Computed values

When a 2D sheet of zirconium disulfide in R3̄m (number of layers: 4) is calculated with r²SCAN+D3(BJ), the directionally averaged hole effective mass (harmonic mean) is 1.380 m0. When Pb₄Se₂SnTe₃ in I4mm is calculated with HSE06, the volume is 32.3 Å^3/atom. When AsIn₂PS₆ in Imm2 is calculated with HSEsol, the theoretical E_g is 1.96 eV. When the vanadium digermanide (112̄0) surface in P6₂22 (film 8.7 angstroms in thickness) is calculated with PBEsol, the theoretical E_g is 0.00 eV. We ran HSE12 on the CdPb₂Se₄Sn (112̄0) surface in R3m (film 10.5 angstroms in thickness) and found that its E_vac − E_VBM is 5.13 eV. When Sr2Ir2Si5Ge in Amm2 is calculated with r2SCAN, the volume is 18.6 Å^3/atom. When tantalum on the aluminum site in calcium titanate-type magnesium aluminate (1 of 12 replaced) is calculated with r²SCAN+D3(BJ) (remark: doubtful: it includes the strain energy of another functional's geometry), the substitutional energy is 5.03 eV. When platinum on the ruthenium site in CoIr₂Ru in I4̄m2 (doped with 20% platinum) is calculated with r2SCAN, the lattice parameter a is 3.738 Å, the lattice constant c is 7.538 Å, the average nearest-neighbor distance at the 12-coordinate dopant site is 2.679 Å and the change in average atomic volume is 0.664 %. When the Ge₄HfTi (110) surface in C2/m (film 11.8 angstroms in thickness) is calculated with HSE06, the theoretical E_g is 0.00 eV. When the AsPd₄ (001) surface in P4̄2₁c (film 8.5 angstroms in thickness) is calculated with HSEsol, the workfunction is 4.76 eV. We ran HSE06 on C₂GaZnZr₄ in P6̄m2 and found that its DOS within ~0.4 eV of E_F is 0.424 states/eV per atom. When iron on the chromium site in barium chromate(V) in R3̄m (1 of 4 replaced) is calculated with PBEsol, the substitutional energy is 2.98 eV. We ran r2SCAN on the Cd₄S₃Te (010) surface in Cm (film 6.4 angstroms in thickness) and found that its E_vac − E_VBM is 6.05 eV. We ran MACE-MPA-0 (machine-learned potential) on AgAlLa₄ in P4/mmm and found that its elastic stiffness c44 is 17.77 GPa, its ν_VRH is 0.343, its polycrystalline longitudinal sound velocity is 2.884 km s⁻¹, its aggregate shear-wave velocity V_S is 1.410 km s⁻¹ and its θ_D from elastic constants is 150.2 K. When a neutral nickel-on-silver antisite (site 7 of 8) in Ag₈In₅Ni in Pm (calculated in a cell of 28 atoms) is calculated with r²SCAN+rVV10, the DOS within ~0.4 eV of E_F is 0.365 states/eV per atom. When a neutral C interstitial in Hf6TiC7 in R-3m (42-atom cell) is calculated with optB88-vdW, the DOS within ~0.4 eV of E_F is 0.166 states/eV per atom. We ran HSE06 on the Ba₂HfS₂Se₂ (100) surface in I4/mmm (film 4.9 angstroms in thickness) and found that its CBM depth below vacuum is 2.64 eV. We ran HSE06 on the calcium nitride (101̄1) surface in P3̄m1 (film 8.9 angstroms in thickness) and found that its theoretical lowest direct bandgap is 1.668 eV. In experiments on bulk Ca3N2 (α, anti-bixbyite, Ia-3), the band gap is 1.55 eV. We ran PBEsol on the CdMgSSe (100) surface in Pmn2₁ (film 4.2 angstroms in thickness) and found that its specific surface energy is 0.39 J m⁻². When a 2D sheet of AlGaSSe in P3m1 (1-layer-thick film) is calculated with HSE06+D3, the nearest-neighbor distance averaged over all atoms is 2.386 Å, the vertical distance between the top and bottom atoms is 4.686 Å and the lattice parameter a is 3.665 Å. When the IrSiY₂ (010) surface in Amm2 (film 6.2 angstroms in thickness) is calculated with r2SCAN, the nearest-neighbor distance averaged over all atoms is 2.642 Å, the slab thickness between the outermost nuclei is 4.439 Å and the shortest interatomic contact is 2.313 Å. When Al₂Ni in I4/mmm is calculated with EAM (force field), the volume is 14.9 Å^3/atom. We ran HSE06 on the (110) surface of Y8IrZn2 in C2/m (4.8 Å film) (remark: doubtful: it includes the strain energy of another functional's geometry) and found that its specific surface energy is 0.97 J m⁻². We ran r2SCAN on the Br₂ClRb (010) surface in Cm (film 7.7 angstroms in thickness) (remark: doubtful: it includes the strain energy of another functional's geometry) and found that its specific surface energy is 0.13 J m⁻². We ran r2SCAN on the BeS₂Se₂Zn₃ (112̄0) surface in R3m (film 7.6 angstroms in thickness) and found that its theoretical lowest direct bandgap is 3.055 eV. We ran PET-MAD-S 1.6+D3(BJ) (machine-learned potential) on S₆SeTeW₄ in Pm and found that its volume is 19.1 Å^3/atom. When chlorine on the oxygen site (site 4 of 6) in magnesium oxide in P3m1 (1 of 24 replaced) is calculated with HSE06 (remark: doubtful: the k-mesh, or the interpolation on it, may be too coarse), the theoretical width of the largest electronic gap close to E_F is 4.630 eV. As measured, undoped MgO (rock-salt, Fm-3m) has a band gap of 7.8 eV (approximate). We ran r2SCAN on scandium on the calcium site (site 3 of 3) in wollastonite-type calcium metagermanate (1 of 6 replaced) and found that its lattice parameter a is 7.266 Å, its unit-cell edge length b is 7.501 Å, its lattice constant c is 8.125 Å, its average nearest-neighbor distance at the 6-coordinate dopant site is 2.180 Å and its change in average atomic volume is -1.417 %. When AlPd₂Sr in R3̄m is calculated with r2SCAN, the DOS within ~0.4 eV of E_F is 0.414 states/eV per atom. When tetragonal SiS2 in I-42d is calculated with WC, the ΔE_f is -0.70 eV/atom. As measured, SiS2 (Ibam) has a formation enthalpy of -250 kJ/mol, or -0.88 eV/atom (298 K, thermochemical tables). When bismuth on the silver site in orthorhombic AgCNS (1 of 8 replaced) is calculated with PBEsol, the substitutional energy is 1.34 eV. When the (110) surface of Rh4CoGa5 in P4/mmm (6.3 Å film) is calculated with r2SCAN (remark: doubtful), the specific surface energy is 1.49 J m⁻².